tetragonal KN3, r2SCAN-optimized structure by r2SCAN with independent particles and G0W0's gap -> ε_inf 2.63 [lab value: electronic permittivity = 2.3]
CoB in Pnma by PET-OMATPES (a learned potential that was trained on r2SCAN), at its own relaxed structure and not DFT's -> formation energy per atom -0.31 eV/atom
gadolinium orthoferrite (GdFeO3) by r2SCAN0 (remark: without LO-TO splitting) -> highest-frequency Γ mode without LO–TO splitting 699 cm⁻¹ [lab value: highest zone-centre phonon = 640.5 cm⁻¹ (powder, 80 K, Raman)]
covellite CuS by PBE (remark: without LO-TO splitting) -> highest-frequency Γ mode without LO–TO splitting 428 cm⁻¹ [lab value: CuS (hexagonal, P63/mmc): highest zone-centre phonon = 474 cm⁻¹ (film, Raman spectroscopy)]
PbCl2-type ThS2 in Pnma by SCAN -> cell volume per atom 22.5 Å^3/atom [lab value: volume = 22.29 Å³/atom (diffraction)]
hexagonal CrH in P6_3/mmc by rev-vdW-DF2 -> net magnetic moment μ 0.00 μB/atom
KEuPSe4 in P2_1/m by r2SCANh -> formation energy per atom -1.19 eV/atom
BaCoF4 in Cmc2_1 by revPBE -> static dielectric constant κ 14.8